When Sn substituting for Al in Hf2WAl3 (R-3m) (1 in 12) is calculated with rev-vdW-DF2, the density of states within about 0.4 eV of the Fermi energy is 0.626 states/eV per atom.

We ran GGA-PBEsol on Ti replacing Nb in TaNbW2 (F-43m, no. 216) (1/8 substitution) and found that its density of states within about 0.4 eV of the Fermi energy is 0.729 states/eV per atom.

We ran SevenNet-0 (machine-learned potential) on Ru replacing Rh in RhCo3Al4 (P4/mmm, no. 123) (1/4 substitution) and found that its substitution energy E_sub is 0.67 eV.

We ran PET-OMAD-S (machine-learned potential) on ZnAs2 (P4_32_12, no. 96) and found that its ΔE_f is -0.09 eV atom⁻¹. Experiment gives ZnAs2 (P21/c) a formation enthalpy of -7.6 kcal/mol (298 K).

We ran GGA-PBEsol on ScAuAl (P-62c, no. 190) and found that its calculated band gap is 0.00 eV.

We ran LDA on Pb replacing Si in VSi2 (I4/mmm, no. 139) (1/18 substitution) (remark: doubtful: it includes the strain energy of another functional's geometry) and found that its substitution energy E_sub is 3.58 eV.

When a neutral P monovacancy (site 4 of 4) in HfZr3P4 (P3m1, no. 156) (supercell of 32 atoms) is calculated with r²SCAN+D3(BJ), the density of states within about 0.4 eV of the Fermi energy is 0.383 states/eV per atom.

We ran r²SCAN on a neutral Si-on-Ge antisite (site 1 of 2) in GeSi5 (R3) (48-atom cell) and found that its average displacement of first-nearest-neighbor atoms away from the defect site is -0.034 Å and its maximum change in position of a host atom is 0.034 Å.

We ran GGA-PBEsol on a neutral Cd-on-Hg antisite (site 1 of 2) in CdHg2Zn3Se6 (Pmm2) (24-atom cell) and found that its calculated largest energy gap near the Fermi level is 0.287 eV and its calculated energy gap between occupied and unoccupied states is 0.287 eV.

When an isolated sheet of Ga2SnI6 (R3, no. 146) (number of layers: 4) is calculated with HSE06+D3, the mean nearest-neighbor separation is 2.635 Å, the thickness between the outermost atoms is 28.24 Å and the mean spacing of neighbouring layers is 7.993 Å.

We ran M05 on Sc replacing Mg in wolframite-type MgMoO4 (1/4 substitution) and found that its calculated largest energy gap near the Fermi level is 2.907 eV, its calculated energy gap between occupied and unoccupied states is 1.590 eV, its net spin magnetic moment per cell is 1 μB and its maximum spin magnetic moment on a single atom is 0.704 μB. In experiments on undoped MgMoO4 (C2/m), the band gap is 4.97 eV (single crystal, optical absorption edge).

We ran HISS on the Co3Ni(10-10) surface (P6_3/mmc, no. 194) (film 8.5 angstroms in thickness) (remark: doubtful: it includes the strain energy of another functional's geometry) and found that its surface energy is 0.66 J/m².